First-principles data

r2SCAN predicts that NaAgTl₂S₂Se₂ (C2) has a computed energy band gap of 0.42 eV.

Stillinger-Weber (force field) gives Cd₄Hg₃S₆Se (R3m) (at 1 GPa) (remark: without LO-TO splitting) a highest-frequency Γ mode without LO–TO splitting of 381 cm⁻¹.

r2SCAN gives MnCo₂Sn₃ (Cmmm) (-1% biaxial strain in the (100) plane) a lowest zone-center optical phonon frequency (negative if imaginary) of 91.96 cm⁻¹.

optPBE-vdW predicts that CdPbF6 (R-3) has a formation energy of -2.14 eV/atom.

r2SCAN gives TaNi2Si2 (I4/mmm) an elastic tensor component C33 of 341.9 GPa, an elastic tensor component C44 of 93.06 GPa, a Hill-averaged Poisson ratio of 0.322, an isotropic aggregate VP of 6.021 km/s, a polycrystalline transverse sound velocity of 3.085 km/s and a θD from elastic constants of 441.5 K.

LDA gives BaAl₂Te₄ (Cccm) an electron effective mass of 0.33 mₑ.

MS0 predicts that MnBeZn₂O₄ (I4̄2m) has an orientationally averaged effective hole mass (harmonic average) of 2.888 mₑ and a maximum local spin moment of 4.456 Bohr magnetons.

PBEsol predicts that AgSn2Te3 (Immm) (+1% uniaxial strain along [010]) has a lowest zone-center optical phonon frequency (negative if imaginary) of 31.43 cm⁻¹.

HSE06 predicts that ordered Ag₂CdIn₀.₅Ga₀.₅ (Cmmm) has a computed energy band gap of 0.00 eV.

PET-MAD-S 1.6 (machine-learned potential) predicts that In3GaP3As (Pm) has a volume of 24.9 Å³ per atom.

r2SCAN predicts that RbTlBa2Cl6 (R3) has an orientationally averaged effective hole mass (harmonic average) of 6.204 mₑ, a GH of 4.81 GPa, a Hill-averaged Young's modulus of 13.22 GPa, an elastic tensor component C11 of 29.32 GPa and an elastic tensor component C12 of 19.62 GPa.

SevenNet-l3i5 (machine-learned potential) gives Hg3Al3Sb3SO2 (Cm) (remark: without LO-TO splitting) a highest-frequency Γ mode without LO–TO splitting of 784 cm⁻¹.

r2SCAN gives CdMg3ZnS2Te3 (Cm) an average high-frequency dielectric constant of 5.418 and a directionally averaged long-wavelength refractive index of 2.328.

PBEsol predicts that chalcopyrite AgGaSe₂ (at 3 GPa) (remark: without LO-TO splitting) has a highest-frequency Γ mode without LO–TO splitting of 256 cm⁻¹. In experiments on AgGaSe2 (I-42d) at ambient pressure, the highest zone-centre phonon is 252 cm⁻¹ (by infrared spectroscopy).

PBEsol gives NaAg2Cl3 (I4/mmm) a formation energy of -0.90 eV/atom.

HSE06 predicts that Ba3Y (Pmm2) (remark: doubtful) has an average vF of 2.229 10⁵ m/s.